Simulation summary

DFT-PBEsol run on rhombohedral Hf2NiAl3 in R-3m, rhombohedral finished: bulk modulus K = 139 GPa
DFT-PBEsol run on tetragonal Ba3TiO5 in I4/mcm, tetragonal finished: bulk modulus K = 76 GPa
DFT-r2SCAN run on triclinic Ga5V5O20·H2O in P1, triclinic finished: bulk modulus K = 16 GPa
DFT-r2SCAN run on orthorhombic ordered Zr0.5Ti0.5Si2 in Amm2, orthorhombic finished: bulk modulus K = 133 GPa
DFT-r2SCAN run on orthorhombic CsCu2VSe4 in Ama2, orthorhombic finished: bulk modulus K = 22 GPa
r²SCAN+rVV10 run on orthorhombic diantimony trioxide in Pccn, orthorhombic finished: bulk modulus K = 33 GPa; vs measured: bulk modulus 40 GPa (orthorhombic beta (valentinite), powder, 300 K, synchrotron XRD in diamond anvil cell)
DFT-r2SCAN run on cubic SrPd3O4 in Pm-3n, cubic finished: bulk modulus K = 174 GPa
r²SCAN+rVV10 run on Zn5In4Ga4S17 in I-4 finished: bulk modulus K = 47 GPa
DFT-r2SCAN run on hexagonal AlSi2C2N in P63mc, hexagonal finished: bulk modulus K = 220 GPa
DFT-r2SCAN run on tetragonal MgPd2Al2 in P4/mbm, tetragonal finished: bulk modulus K = 128 GPa
DFT-r2SCAN run on rhombohedral ordered Cd0.8Zn0.2O in R3m, rhombohedral finished: bulk modulus K = 111 GPa
DFT-r2SCAN run on Sr2HfGeO6 in Fm-3m finished: bulk modulus K = 188 GPa
DFT-r2SCAN run on rhombohedral PdSiO3 in R-3, rhombohedral finished: bulk modulus K = 89 GPa
DFT-r2SCAN run on Co3Ni4Ga5 in P-3m1 finished: bulk modulus K = 175 GPa
r²SCAN+D4 run on CuHf4Ge4Se12 in R3m finished: bulk modulus K = 34 GPa
DFT-r2SCAN run on tetragonal NaHfTi2Ta4Bi2 in P4/mmm, tetragonal finished: bulk modulus K = 82 GPa
DFT-r2SCAN run on Li2CdGeS4 in I-4 finished: bulk modulus K = 42 GPa
DFT-r2SCAN run on orthorhombic LuZr2NiPt2Sn2Bi in C2221, orthorhombic finished: bulk modulus K = 124 GPa
r²SCAN+rVV10 run on BaSn3 in P63/mmc finished: bulk modulus K = 35 GPa
DFT-r2SCAN run on TiAs2O7 in C2/c finished: bulk modulus K = 92 GPa
DFT-r2SCAN run on tetragonal ordered Sc9Co4Ga2Ge0.5Si0.5 in P4/mmm, tetragonal finished: bulk modulus K = 84 GPa
DFT-r2SCAN run on cubic PdAuBe2 in Fm-3m, cubic finished: bulk modulus K = 174 GPa
DFT-r2SCAN run on monoclinic Rb2Zn3Sn2S8 in C2, monoclinic finished: bulk modulus K = 42 GPa
DFT-r2SCAN run on trigonal Si37C35 in P3m1, trigonal finished: bulk modulus K = 220 GPa
DFT-r2SCAN run on trigonal YMg3N3 in P-31m, trigonal finished: bulk modulus K = 122 GPa
DFT-r2SCAN run on tetragonal PaPdGa4Ge in P4/mmm, tetragonal finished: bulk modulus K = 109 GPa
r²SCAN+rVV10 run on Cs12Ag6BiTa5Te24 in F222 finished: bulk modulus K = 15 GPa
DFT-r2SCAN run on tetragonal SrLa3Al4O12 in P4/mmm, tetragonal finished: bulk modulus K = 200 GPa
DFT-r2SCAN run on triclinic Bi2In3O5F5 in P-1, triclinic finished: bulk modulus K = 106 GPa
r²SCAN+rVV10 run on Sr2Ca2Be3(SO4)F12 in P-4 finished: bulk modulus K = 93 GPa
DFT-r2SCAN run on orthorhombic MnInCrS4 in Imma, orthorhombic finished: bulk modulus K = 79 GPa
DFT-r2SCAN run on CsNbBAsO6 in Pna21 finished: bulk modulus K = 50 GPa